{"formula": "Na2S", "sg": "Fm-3m", "case": "(110) surface, 20.3 Å film", "xc": "HSE06@PBE", "VBM depth below vacuum [eV]": 5.37}
{"formula": "Al2AsSb", "sg": "R3m", "case": "(11-20) facet, t_film = 18.7 Å", "xc": "WC", "VBM depth below vacuum [eV]": 4.74}
{"formula": "HfZrS4", "sg": "P2/m", "case": "sheet, 1 layer", "xc": "vdW-DF-cx", "VBM depth below vacuum [eV]": 6.31}
{"formula": "tantala (Ta2O5)", "sg": "Cmmm", "case": "(110) facet, t_film = 7.4 Å", "xc": "PBEsol", "VBM depth below vacuum [eV]": 6.66}
{"formula": "Li4CdP2", "sg": "R-3m", "case": "(11-20) facet, t_film = 6.6 Å", "xc": "HSE06@PBE", "VBM depth below vacuum [eV]": 4.70}
{"formula": "Na5LiC6", "sg": "Imm2", "case": "(010) facet, t_film = 18.2 Å", "xc": "HSE06@PBE", "VBM depth below vacuum [eV]": 5.63}
{"formula": "Al3P2As", "case": "(100) film, about 8 Å thick ({110} on the underlying cubic axes)", "xc": "PBEsol", "VBM depth below vacuum [eV]": 5.65}
{"formula": "Mg2SnO4", "sg": "Pbam", "case": "(010) surface, 14.7 Å film", "xc": "LAK", "VBM depth below vacuum [eV]": 7.17}
{"formula": "WZ aluminum arsenide", "case": "(11-20) facet, t_film = 12.0 Å", "xc": "PBEsol", "VBM depth below vacuum [eV]": 5.42, "lab value": "AlAs (F-43m): ionisation energy 6 eV"}
{"formula": "lead hafnate (PbHfO3)", "sg": "Pnma", "case": "(001) facet, t_film = 11.6 Å", "xc": "LDA", "VBM depth below vacuum [eV]": 5.55}
{"formula": "2H-WS2", "sg": "P63/mmc", "case": "sheet, 1 layer", "xc": "rev-vdW-DF2", "VBM depth below vacuum [eV]": 5.92, "lab value": "WS2 (R3m): ionisation energy 5.74 eV (film, 1 layer)"}
{"formula": "ScGaAlN3", "sg": "Imm2", "case": "(010) facet, t_film = 6.5 Å", "xc": "RPBE", "VBM depth below vacuum [eV]": 4.29}
{"formula": "Ag4WO4", "sg": "I4/mmm", "case": "(001) surface, 9.7 Å film", "xc": "PBE", "VBM depth below vacuum [eV]": 5.23}
{"formula": "beta-cristobalite silicon dioxide", "sg": "I-42d", "case": "(110) facet, t_film = 12.5 Å", "xc": "revPBE+D3(BJ)", "VBM depth below vacuum [eV]": 8.07, "lab value": "SiO2 (amorphous): ionisation energy 9.4 eV"}
{"formula": "galena (lead(II) sulfide)", "case": "(001) facet, t_film = 12.0 Å", "xc": "PBEsol", "VBM depth below vacuum [eV]": 4.48, "lab value": "PbS (Fm-3m): ionisation energy 5 eV (photoemission threshold)"}
{"formula": "CdSe", "case": "(110) film, about 13 Å thick, with Te for the outermost Se", "xc": "MS2", "VBM depth below vacuum [eV]": 5.41}
{"formula": "SiSn", "sg": "P63/mmc", "case": "(0001) facet, 20.7 Å layer with hydrogen surface passivation", "xc": "PBE+D3", "VBM depth below vacuum [eV]": 4.55}
{"formula": "In2TeSe", "sg": "Cm", "case": "2D sheet, 1L nanosheet", "xc": "r2SCAN+rVV10", "VBM depth below vacuum [eV]": 5.91}
{"formula": "boron nitride (BN)", "sg": "Fmm2", "case": "2D sheet, 1L nanosheet", "xc": "rev-vdW-DF2", "VBM depth below vacuum [eV]": 5.97}
{"formula": "KO3Br", "sg": "R3m", "case": "(11-20) surface, 14.8 Å film", "xc": "HSE06", "VBM depth below vacuum [eV]": 7.43}
{"formula": "Pb2SSe", "sg": "P4/mmm", "case": "(110) facet, t_film = 12.0 Å", "xc": "PBE", "VBM depth below vacuum [eV]": 4.35}
{"formula": "Hg2ZnTe3", "sg": "Imm2", "case": "(010) facet, t_film = 6.7 Å", "xc": "HSE06", "VBM depth below vacuum [eV]": 5.43}
{"formula": "wurtzite gallium(III) phosphide", "case": "(10-10) facet, t_film = 6.7 Å", "xc": "HSE06@PBE", "VBM depth below vacuum [eV]": 5.78, "lab value": "GaP (F-43m): ionisation energy 6.01 eV"}
{"formula": "CsKF2", "sg": "P4/mmm", "case": "(110) facet, t_film = 8.6 Å", "xc": "HSE06@PBE", "VBM depth below vacuum [eV]": 6.88}